RbCdGeAs2 (010) (space group P-1, no. 2), 15.6 Å thin film by HISS → calculated min. direct gap 1.710 eV
alpha-cristobalite beryllium fluoride (001), 8.3 Å thin film by HSE06 → calculated min. direct gap 9.045 eV
Zn5STe4 (space group Imm2), (100) surface, 8.4 Å film by PBEsol → calculated min. direct gap 1.940 eV
BeCN2 (110) (space group I-42d, no. 122), 5.4 Å thin film by HSEsol → calculated min. direct gap 6.168 eV
WTe2 (tungsten ditelluride) (space group P-6m2, no. 187) by LDA+SOC → calculated min. direct gap 0.642 eV
HgZn4S4Se (100) (space group Imm2, no. 44), 5.8 Å thin film by HSE06 → calculated min. direct gap 2.607 eV
In2STe2 (100) (space group Imm2, no. 44), 8.7 Å thin film by HSE12 → calculated min. direct gap 2.560 eV
RhTeBr (space group P3m1, no. 156) by LDA → calculated min. direct gap 1.086 eV
YCuS2 (space group P212121) by PBEsol → calculated min. direct gap 1.048 eV
Cs2KI3, (11-20)-cut slab, around 10 Å thick, {110} surface in the parent cubic setting, substitutional Na on the outermost Cs sites by HSEsol → calculated min. direct gap 3.905 eV
Ca2ZrO4 (010) (space group Pbam, no. 55), 9.8 Å thin film by HSEsol → calculated min. direct gap 4.846 eV
Zn2GaPN4 (space group I-4), (100) surface, 11.1 Å film by HSE06 → calculated min. direct gap 1.950 eV
Sn2PtS5Se (space group Cm, no. 8), two-dimensional structure, 2 layers thick by HISS → calculated min. direct gap 2.574 eV
Pb3CdS2Se2 (space group R-3m), (11-20) surface, 10.4 Å film by HISS+SOC → calculated min. direct gap 0.859 eV
Na2Cu2ZrS4 (001) (space group C2/m, no. 12), 6.5 Å thin film by HSE06 → calculated min. direct gap 1.038 eV
MgPb3S2Se2 (11-20) (space group R3m, no. 160), 6.2 Å thin film by HISS+SOC → calculated min. direct gap 1.032 eV
LiO (lithium peroxide) (space group Pnma, no. 62) by PBEsol → calculated min. direct gap 3.046 eV; vs experiment: LiO (P63/mmc): optical gap = 3.0 eV (powder, 295 K, UV/Vis diffuse reflectance)
Na2PdH4 (101) (space group I4/mmm, no. 139), 12.3 Å thin film by PBEsol → calculated min. direct gap 2.437 eV
GaAs (space group P42/mnm), (100) surface, 17.3 Å film by LDA → calculated min. direct gap 0.743 eV; vs experiment: bulk GaAs (zincblende, F-43m): band gap = 1.4 eV
SrAlSiH, (11-20) film, about 8 Å thick, with F for the outermost H by HISS → calculated min. direct gap 1.652 eV
KNa2P (010) (space group Pmmn, no. 59), 12.8 Å thin film by vdW-DF3-opt2 → calculated min. direct gap 0.315 eV
AcGaF6 (11-20) (space group R-3m, no. 166), 7.1 Å thin film by r2SCAN+D4 → calculated min. direct gap 7.163 eV
NaLuSe2 (space group R-3m, no. 166) by AM05 → calculated min. direct gap 2.949 eV
Sn2ZnO3 (space group Pmmn), sheet, 1 layer by HISS → calculated min. direct gap 3.977 eV
Ga3AlN4 (010) (space group Cm, no. 8), 6.3 Å thin film by PBE0@PBE → calculated min. direct gap 4.020 eV; vs experiment: Ga3AlN4 (alloy, P63mc): band gap = 3.95 eV (film, 106 nm, 300 K, spectroscopic ellipsometry)
KNaCu2Te2 (space group P-3m1), (11-20) surface, 11.0 Å film by HISS → calculated min. direct gap 2.554 eV
InSb3S6 (space group P21/m, no. 11), two-dimensional structure, 2 layers thick by HISS+SOC (remark: doubtful: the cells may differ in a second way, such as a distortion that only some of them made, so their differences needn't come from the stated change) → calculated min. direct gap 1.937 eV
RbAuSeS2 (100) (space group C2/c, no. 15), 12.1 Å thin film by HSE06 → calculated min. direct gap 2.627 eV
Zr3S5Te (space group P31m, no. 157), two-dimensional structure, 3 layers thick by HISS → calculated min. direct gap 2.189 eV
MgCd4Se2Te3 (11-20) (space group R3m, no. 160), 8.9 Å thin film by LDA → calculated min. direct gap 1.606 eV
AgP2BiSe6 (space group R-3, no. 148), two-dimensional structure, 1L by rev-vdW-DF2 → calculated min. direct gap 1.460 eV; vs experiment: bulk AgP2BiSe6 (R-3): smallest direct gap = 1.67 eV (20 K, micro-thermoreflectance)
K2HOBr (space group P21/m, no. 11) by WC → calculated min. direct gap 3.642 eV